First-principles data

* NaAuTe in Pnma: r2SCAN+rVV10 (remark: without LO-TO splitting) maximum zone-center phonon frequency (no LO-TO splitting) 193 cm⁻¹
* orthorhombic ZnThN2 in #36: r2SCAN+rVV10 (remark: without LO-TO splitting) maximum zone-center phonon frequency (no LO-TO splitting) 677 cm⁻¹
* CsI3Cl2 in Amm2: r2SCAN+rVV10 (remark: without LO-TO splitting) maximum zone-center phonon frequency (no LO-TO splitting) 253 cm⁻¹
* tetragonal InTiNbO6 in #102: r²SCAN (remark: without LO-TO splitting) maximum zone-center phonon frequency (no LO-TO splitting) 820 cm⁻¹
* ZrSnF6 in R-3: r²SCAN (remark: without LO-TO splitting) maximum zone-center phonon frequency (no LO-TO splitting) 599 cm⁻¹
* rhombohedral magnesium aluminate (MgAl2O4) in #155: r²SCAN (remark: without LO-TO splitting) maximum zone-center phonon frequency (no LO-TO splitting) 1030 cm⁻¹ [experiment: MgAl2O4 (cubic spinel, Fd-3m): highest zone-centre phonon = 768 cm⁻¹ (single crystal, confocal Raman)]
* HgAsO3 in P-31m: HSE06 (remark: without LO-TO splitting) maximum zone-center phonon frequency (no LO-TO splitting) 762 cm⁻¹
* orthorhombic Ba3I5Cl in #38: r2SCAN+rVV10 (remark: without LO-TO splitting) maximum zone-center phonon frequency (no LO-TO splitting) 120 cm⁻¹
* cubic cesium tin trichloride in #221: r2SCAN+rVV10 (remark: without LO-TO splitting) maximum zone-center phonon frequency (no LO-TO splitting) 77 cm⁻¹
* (NO2)BrF6 in C2/m: r2SCAN+D4 (remark: without LO-TO splitting) maximum zone-center phonon frequency (no LO-TO splitting) 2437 cm⁻¹
* SrCuSF in Cmme: r²SCAN (remark: without LO-TO splitting) maximum zone-center phonon frequency (no LO-TO splitting) 391 cm⁻¹
* orthorhombic trisodium phosphate (Na3PO4) in #63: r2SCAN+rVV10 (remark: without LO-TO splitting) maximum zone-center phonon frequency (no LO-TO splitting) 1045 cm⁻¹
* monoclinic Na3LiBe2F8 in #15: PBEsol (remark: without LO-TO splitting) maximum zone-center phonon frequency (no LO-TO splitting) 956 cm⁻¹
* K2TlInTe4 in I-42m: PBEsol (remark: without LO-TO splitting) maximum zone-center phonon frequency (no LO-TO splitting) 169 cm⁻¹
* SrCaZr2O6 in Pmn21: r²SCAN (remark: without LO-TO splitting) maximum zone-center phonon frequency (no LO-TO splitting) 778 cm⁻¹
* orthorhombic Ca3AsN in #74: r2SCAN+rVV10 (remark: without LO-TO splitting) maximum zone-center phonon frequency (no LO-TO splitting) 472 cm⁻¹
* monoclinic ScTaS4 in #3: r2SCAN+rVV10 (remark: without LO-TO splitting) maximum zone-center phonon frequency (no LO-TO splitting) 378 cm⁻¹
* orthorhombic SrLaScO4 in #63: r²SCAN (remark: without LO-TO splitting) maximum zone-center phonon frequency (no LO-TO splitting) 654 cm⁻¹
* NaPF6 in P6322: r2SCAN+rVV10 (remark: without LO-TO splitting) maximum zone-center phonon frequency (no LO-TO splitting) 881 cm⁻¹
* cubic CsRbHfF6 in #216: r²SCAN (remark: without LO-TO splitting) maximum zone-center phonon frequency (no LO-TO splitting) 589 cm⁻¹
* trigonal Ge2TeI2 in #164: r2SCAN+rVV10 (remark: without LO-TO splitting) maximum zone-center phonon frequency (no LO-TO splitting) 178 cm⁻¹
* KIO3 in Cm: r²SCAN (remark: without LO-TO splitting) maximum zone-center phonon frequency (no LO-TO splitting) 798 cm⁻¹
* trigonal WAs2Te2 in #156: r2SCAN+rVV10 (remark: without LO-TO splitting) maximum zone-center phonon frequency (no LO-TO splitting) 315 cm⁻¹
* cubic zinc cyanide in #215: r²SCAN (remark: without LO-TO splitting) maximum zone-center phonon frequency (no LO-TO splitting) 2285 cm⁻¹ [experiment: Zn(CN)2 (Pn-3m): highest zone-centre phonon = 2221 cm⁻¹ (Raman spectroscopy)]